When the (111) surface of Mn3Ir (space group Pm-3m) (8.2 Å film) is calculated with HSE06, the theoretical band gap is 0.00 eV. Experimentally, bulk Mn3Ir (L12 (AuCu3 type), Pm-3m) has a band gap of 0 eV (metallic, no gap).
We ran HSE06 on RuNiCu4 (space group P4/mmm) and found that its theoretical band gap is 0.00 eV.
We ran r²SCAN50 on InSeS (space group Cm) and found that its theoretical band gap is 3.19 eV.
We ran LAK on CaIrAl3Ga3 (space group P4mm) and found that its theoretical band gap is 0.00 eV.
When the Ti2Ta4Nb (010) surface (space group P-1) (6.1 Å thin film) is calculated with HSE12s, the theoretical band gap is 0.00 eV.
We ran PBEsol on a (101)-oriented slab of Fe2Co2Pd (~11 Å thick, indexed on the ordered crystal's axes, outermost Co replaced by Ir) and found that its theoretical band gap is 0.00 eV.
We ran HISS on Ta4SnC2As (space group P-6m2) and found that its theoretical band gap is 0.00 eV.
We ran rVV10 on the (11-20) surface of In3AlSb4 (space group P3m1) (11.3 Å film) and found that its theoretical band gap is 0.81 eV.
When Al (space group P4132) is calculated with LDA, the theoretical band gap is 0.00 eV. As measured, Al (Fm-3m) has a band gap of 0 eV (a metal, no gap).
We ran HSEsol on the MnFe3CoNi (110) surface (space group P4mm) (5.2 Å thin film) and found that its theoretical band gap is 0.00 eV.
We ran r²SCAN+D4 on the (100) surface of RbLiZnO2 (space group C2/m) (14.3 Å film) and found that its theoretical band gap is 2.06 eV.
We ran HSE06 on the (100) surface of BaRuP (space group P4/nmm) (6.0 Å film) and found that its theoretical band gap is 0.00 eV.
When the (100) surface of Ba3GeO (space group Pnma) (3.8 Å film) is calculated with r²SCAN+rVV10 (remark: doubtful: the gap is so narrow that the bands may be crossed or inverted), the theoretical band gap is 0.06 eV. Measurements on bulk Ba3GeO (orthorhombic inverse perovskite, Pnma) find a band gap of 0.58 eV (ceramic, 300 K, diffuse reflectance).
We ran r²SCAN on the (001) surface of BaSe3 (space group Cmcm) (5.8 Å film) and found that its theoretical band gap is 1.08 eV. Experimentally, bulk BaSe3 (P-421m) has a band gap of 1.6 eV (powder, optical absorption edge).
When EuPtGe3 (space group I4mm) is calculated with r²SCAN, the theoretical band gap is 0.00 eV.
When the (110) surface of HfTi2AlN (space group Cmcm) (8.9 Å film) is calculated with HSE06, the theoretical band gap is 0.00 eV.
When the ordered Sn0.4Si0.2Ge0.4 (010) surface (space group C2/m) (7.6 Å thin film) is calculated with WC, the theoretical band gap is 0.00 eV.
When the Ag2Cu3Al (110) surface (space group P2/m) (9.4 Å thin film) is calculated with HSE12, the theoretical band gap is 0.00 eV.
We ran LDA on AgBO2 (space group C2/c) and found that its theoretical band gap is 1.64 eV.
We ran HSE06 on the Sr2OPo (001) surface (space group P4/nmm) (9.5 Å thin film) and found that its theoretical band gap is 2.84 eV.
We ran r²SCAN0 on BaInSnH (space group P3m1) and found that its theoretical band gap is 1.64 eV.
When Cd2Hg2ZnSe2S3 (space group Cm) is calculated with r²SCAN, the theoretical band gap is 0.53 eV.
When 9R perovskite BaSiO3 is calculated with evGW@r²SCAN, the theoretical band gap is 6.33 eV.
When Fe2Se2S (space group C2) is calculated with r²SCAN, the theoretical band gap is 0.00 eV.